We ran r2SCAN meta-GGA on Hf₃VC₄ (space group Pmmm, No. 47) and found that its formation energy is -0.90 eV/atom.
When YZnIn₅ (space group P4/mmm, No. 123) is calculated with r²SCAN+SOC, the formation energy is -0.26 eV/atom.
When MgCdZn₂S₄ (space group Amm2, No. 38) is calculated with MACE-MPA-0 (machine-learned potential), the shear modulus (Hill average) is 23.69 GPa, the Young's modulus (Hill average) is 63.00 GPa, the Poisson's ratio (Hill average) is 0.330, the longitudinal speed of sound in a polycrystal is 5.033 km/s, the transverse speed of sound in a polycrystal is 2.538 km/s and the elastic Debye temperature is 300.9 K.
When CaLaSi2 (space group Cmcm) is calculated with HISS, the theoretical band gap is 0.00 eV.
We ran PET-OMat-S (machine-learned potential) on MoAl3 (space group Fmmm) and found that its highest zone-centre vibration of the computed cell is 397.5 cm⁻¹.
We ran AM05 on WMoPt₂Al₄ (space group Pmmm, No. 47) and found that its density of states within about 0.2 eV of the Fermi level is 0.704 states/eV per atom.
We ran r2SCAN meta-GGA on Ga₂SiSe (space group I4̄2d, No. 122) (+1% biaxial strain in the (100) plane, other dimensions held) and found that its theoretical band gap is 1.32 eV.
When MgTi2CSn (space group P4/mmm) is calculated with HSE06 hybrid DFT, the density of states within about 0.4 eV of the Fermi level is 0.490 states/eV per atom.
Experimentally, CeCuGe (P63/mmc) has a volume of 21.15 Å³/atom (diffraction). When CeCuGe (space group P6₃/mmc, No. 194) is calculated with PET-OMat-S (machine-learned potential), the volume is 20.6 Å³/atom.
When MgHgSe₂ (space group Pmn2₁, No. 31) is calculated with HSE06 hybrid DFT, the formation energy is -0.79 eV/atom.
When PbZnSnS₃ (space group P3m1, No. 156) is calculated with MACE-MPA-0 (machine-learned potential) (remark: doubtful: it relaxed to a cell whose proportions differ from the given one's by over 8%), the formation energy is -0.45 eV/atom.
We ran evGW@r²SCAN on Na₄Be₄AsP₃ (space group I4mm, No. 107) (at 3 GPa) and found that its theoretical band gap is 2.65 eV.